DFT results

Q: What does DFT (LDA) give for BaAgIn₆ in P4/mmm?
A: The volume is 26 Å³/atom.

Task: estimate the DFT-PBEsol result for Ba3As2Sb in P-62m.
Answer: volume 37 Å³/atom

Experimentally, Mn4N (Pm-3m) has a volume of 11.57 Å³/atom (diffraction).
Task: estimate the DFT (LDA) result for ε-tetramanganese nitride.
Answer: volume 10 Å³/atom

Q: What does vdW-DF give for Mg₄ZnTe₅ in R3̄m?
A: The volume is 28 Å³/atom.

Task: estimate the MACE-MPA-0 (machine-learned potential) result for Sc₄SiGeS₂ in P2/m.
Answer: volume 19 Å³/atom

Task: estimate the SevenNet-0 (machine-learned potential) result for Cu₆MoO₈ in Pm3̄ (-1.2% uniaxial strain along [110]).
Answer: volume 11 Å³/atom

Q: What does DFT-PBEsol give for In₂Al₅P₅Sb₂ in R3m (-1.5% uniaxial strain along [11-20])?
A: The volume is 24 Å³/atom.

Q: What does r²SCAN+D3(BJ) give for La₂S₂Se in R3̄m?
A: The volume is 31 Å³/atom.

Measurements on HgO (Pnma) find a volume of 16.07 Å³/atom (diffraction).
Task: estimate the PET-OMat-S+D3(BJ) (machine-learned potential) result for montroydite (mercury(II) oxide).
Answer: volume 17 Å³/atom

Task: estimate the DFT-HSE06 result for Y₂Co₆Al₃B in P6̄m2 (-3% uniaxial strain along [0001]) (remark: doubtful).
Answer: volume 15 Å³/atom

Task: estimate the DFT-PBEsol result for BaSr₃O₃ in Imm2 (-0.5% biaxial strain in the (001) plane).
Answer: volume 27 Å³/atom

Task: estimate the DFT-HSE06 result for Y₄Te₃S₄ in C2/m.
Answer: volume 28 Å³/atom

Task: estimate the DFT-HSE06 result for Na2SnS2Te in Imm2.
Answer: volume 32 Å³/atom

Task: estimate the SevenNet-l3i5 (machine-learned potential) result for CsRbO₂ in Aem2 (C2 order with 50% unlike pairs).
Answer: volume 25 Å³/atom

Q: What does r²SCAN+rVV10 give for Ca₂Ag₂MnNi₇ in Pm?
A: The volume is 14 Å³/atom.

Measurements on unstrained CdTe (F-43m) find a volume of 34.01 Å³/atom (diffraction).
Task: estimate the CHGNet 0.3.0 (machine-learned potential) result for rock salt cadmium telluride (-0.8% uniaxial strain along [001]).
Answer: volume 29 Å³/atom

Task: estimate the DFT (LDA) result for antimony selenobromide (SbSeBr) in P3m1.
Answer: volume 28 Å³/atom

Q: What does DFT-r2SCAN give for BaCaCd₂Bi₄ in Imma?
A: The volume is 32 Å³/atom.

Q: What does r²SCAN+rVV10 give for Y2ScZn6Al6 in Fmmm (-1.2% uniaxial strain along [001])?
A: The volume is 18 Å³/atom.

Task: estimate the DFT-PBEsol result for calcium hydride fluoride (CaHF) in Pmmn.
Answer: volume 13 Å³/atom

Task: estimate the DFT-PBEsol result for CoPt6Sn in P4/mmm.
Answer: volume 15 Å³/atom

Q: What does PET-OMat-S (machine-learned potential) give for Ca₂Co₃NiSi₄ in C222?
A: The volume is 15 Å³/atom.

Task: estimate the DFT-HSE06 result for Ni2BiSbO8 in Imm2.
Answer: volume 11 Å³/atom

In the lab, C23H25NO4 (P-1) at ambient pressure shows a volume of 9.66 Å³/atom (173 K, diffraction).
Task: estimate the rVV10 result for C₂₃H₂₅NO₄ in P1̄ (at 1 GPa) (remark: doubtful: the cell isn't fully relaxed).
Answer: volume 9 Å³/atom